First-principles data

PBEsol gives the (11-20) surface of hexagonal lithium sulfide Li2S (P63/mmc) (5.8 Å thick film) a calculated smallest valence-to-conduction band gap at the same k-point of 2.961 eV.

HSE06 gives the (10-11) surface of rhombohedral niobium oxide Nb2O3 (R-3) (12.5 Å thick film) a calculated smallest valence-to-conduction band gap at the same k-point of 1.093 eV.

r2SCAN+SOC predicts that the (110) surface of orthorhombic Ag3TeSe4 (Pmn21) (11.0 Å thick film) has a calculated smallest valence-to-conduction band gap at the same k-point of 0.413 eV.

Experimentally, bulk TaNO (C2/m) has a smallest direct gap of 2.59 eV (powder, optical). HSE06 predicts that the (100) surface of anatase-type TaNO (7.8 Å thick film) has a calculated smallest valence-to-conduction band gap at the same k-point of 3.162 eV.

PBEsol gives the (010) surface of MgCdSe2 (Cm) (4.3 Å film) a calculated smallest valence-to-conduction band gap at the same k-point of 2.443 eV.

LDA predicts that a sheet of rhombohedral CdAt2 (R-3m) (1L nanosheet) has a calculated smallest valence-to-conduction band gap at the same k-point of 1.825 eV.

HSE03 gives the (010) surface of B4P2AsSb (Cm) (8.4 Å film) a calculated smallest valence-to-conduction band gap at the same k-point of 1.108 eV.

HISS predicts that the (110) surface of monoclinic thallium lead selenide Tl2Pb2Se3 (C2/m) (8.2 Å thick film) has a calculated smallest valence-to-conduction band gap at the same k-point of 2.207 eV.

HSE03+SOC gives a sheet of MgAl2Se4 (R-3m) (2 layers) a calculated smallest valence-to-conduction band gap at the same k-point of 1.890 eV and a harmonic mean of the directional hole effective masses of 0.493 m0.

AM05 gives the (10-10) surface of trigonal thallium zirconium fluoride Tl2ZrF6 (P-3m1) (21.0 Å thick film) a calculated smallest valence-to-conduction band gap at the same k-point of 5.314 eV.

HSE06+D3 predicts that a sheet of monoclinic indium rhodium bromide InRhBr6 (C2) (1L nanosheet) has a calculated smallest valence-to-conduction band gap at the same k-point of 3.402 eV.

PBEsol gives the (010) surface of monoclinic potassium tungsten oxide K2W2O7 (P21/c) (13.7 Å thick film) a calculated smallest valence-to-conduction band gap at the same k-point of 2.900 eV.

HSE06 predicts that the (100) surface of Ga2BAs2Sb (Imm2) (3.9 Å film) has a calculated smallest valence-to-conduction band gap at the same k-point of 2.210 eV.

HSE06 predicts that the (100) surface of tetragonal Ba2AgSbO6 (I4/m) (8.4 Å thick film) has a calculated smallest valence-to-conduction band gap at the same k-point of 1.461 eV.

r²SCAN predicts that the (10-10) surface of rhombohedral sodium lutetium chloride Na3LuCl6 (R-3) (8.1 Å thick film) has a calculated smallest valence-to-conduction band gap at the same k-point of 5.374 eV.

rVV10 gives a sheet of monoclinic Al3B5N5P3 (Cm) (2L) (remark: doubtful: the cell may not be fully relaxed) a calculated smallest valence-to-conduction band gap at the same k-point of 2.025 eV.

As measured, bulk MgGeO3 (Pbca) has an optical gap of 5.68 eV (polycrystal, 295 K, diffuse reflectance). HSE06+D3 predicts that a sheet of monoclinic MgGeO3 (P21/m) (1L nanosheet) has a calculated smallest valence-to-conduction band gap at the same k-point of 5.885 eV.

HSEsol predicts that the (100) surface of orthorhombic francium rubidium bromide Fr4RbBr5 (Immm) (10.2 Å thick film) has a calculated smallest valence-to-conduction band gap at the same k-point of 4.560 eV.

HSE06 predicts that the (10-10) surface of hexagonal YSeF (P63/mmc) (7.0 Å thick film) has a calculated smallest valence-to-conduction band gap at the same k-point of 3.418 eV.

r²SCAN gives the (110) surface of orthorhombic cadmium zinc telluride CdZnTe2 (Pmc21) (7.7 Å thick film) a calculated smallest valence-to-conduction band gap at the same k-point of 1.979 eV.

HSE12 predicts that the (100) surface of InAl2Sb3 (C2) (13.3 Å film) has a calculated smallest valence-to-conduction band gap at the same k-point of 1.509 eV.

PBEsol predicts that a (010) film of thallium cadmium antimonide TlCdSb (≈10-Å-thick layer) has a calculated smallest valence-to-conduction band gap at the same k-point of 0.423 eV.

PBEsol gives tetragonal cadmium tin tungsten oxide CdSnWO6 (P42nm) a calculated smallest valence-to-conduction band gap at the same k-point of 2.032 eV.

HSE06 predicts that the (11-20) surface of rhombohedral B5SbAs4 (R3m) (6.9 Å thick film) has a calculated smallest valence-to-conduction band gap at the same k-point of 1.514 eV.

r²SCAN gives the (100) surface of InGa4AsSb4 (Imm2) (6.5 Å film) a calculated smallest valence-to-conduction band gap at the same k-point of 0.501 eV.

HSE06 gives the (11-20) surface of rhombohedral CdGa4Sb4S (R3m) (8.6 Å thick film) a calculated smallest valence-to-conduction band gap at the same k-point of 1.709 eV.

HISS predicts that monoclinic TiGeO4 (C2/m) has a calculated smallest valence-to-conduction band gap at the same k-point of 5.722 eV.

HSE06+D3(BJ) gives a sheet of rhombohedral Hf3S2SeTe3 (R3) (1L nanosheet) a calculated smallest valence-to-conduction band gap at the same k-point of 1.265 eV.

HLE17 gives a (100) film of BaCuSF (about 8 Å thick, with Cl for the outermost F) a calculated smallest valence-to-conduction band gap at the same k-point of 2.615 eV.

HSE06 gives the (11-20) surface of rhombohedral InGa4PSb4 (R3m) (6.4 Å thick film) a calculated smallest valence-to-conduction band gap at the same k-point of 0.900 eV.

HSE12s+SOC predicts that the (100) surface of FrLiPo (P4/nmm) (10.3 Å film) has a calculated smallest valence-to-conduction band gap at the same k-point of 1.261 eV.

HSEsol+SOC gives the (110) surface of monoclinic La2AuP2O (C2/m) (11.9 Å thick film) a calculated smallest valence-to-conduction band gap at the same k-point of 0.863 eV.